Computed values

rutile CrO2 (P42/mnm)
functional: DFT (r2SCAN)
a-axis length: 4.406 Å
experiment: a = 4.419, c = 2.915 Å (rutile)

pyrite-type platinum diarsenide
functional: r2SCANh
a-axis length: 5.986 Å
experiment: a = 5.97 Å (cP12)

Hf3Si2 (P4/mbm)
functional: r2SCAN+D3
a-axis length: 6.975 Å
c: 3.634 Å
experiment: a = 6.982 Å (powder, Debye-Scherrer X-ray diffraction)

CaSnSiO5 (C2/c)
functional: DFT (r2SCAN)
a-axis length: 6.698 Å
b-axis length: 8.901 Å
c: 7.173 Å
experiment: a = 6.668 Å (X-ray diffraction, on the paper's own axes)

C15 ZrV₂
functional: MS2
a-axis length: 7.336 Å
experiment: a = 7.448 Å (MgCu2 type (C15))

TlAsSe₂ (P2₁/c)
functional: RPBE
remark: it relaxed far from the starting structure
a-axis length: 6.779 Å
b-axis length: 30.912 Å
c: 13.623 Å
angle β between lattice vectors a and c: 111.75 °

witherite (BaCO3) (Pnma)
functional: vdW-DF2
a-axis length: 6.562 Å
b-axis length: 5.432 Å
c: 9.077 Å
experiment: a = 6.434, b = 5.316, c = 8.906 Å (diffraction, on the paper's own axes)

pentaniobium trisilicide (I4/mcm)
functional: vdW-DF-cx
a-axis length: 6.563 Å
c: 11.834 Å
experiment: a = 10.04, c = 5.081 Å (β, W5Si3 type)

hexagonal Laves phase YOs₂
functional: DFT (r2SCAN)
a-axis length: 5.273 Å
c: 8.906 Å
experiment: a = 5.307, c = 8.786 Å (MgZn2 type (C14))

PbTaSe₂ (P6̄m2)
functional: LAK
a-axis length: 3.530 Å
c: 9.620 Å
experiment: a = 3.447, c = 9.353 Å (295 K, powder X-ray diffraction)

rubidium hexaiodotellurate (Fm3̄m)
functional: hybrid DFT (HSE06)
a-axis length: 11.829 Å

ThOTe (P4/nmm)
functional: PBE0
remark: it relaxed far from the starting structure
a-axis length: 4.018 Å
c: 9.042 Å
experiment: a = 4.117, c = 7.529 Å (100 K, diffraction)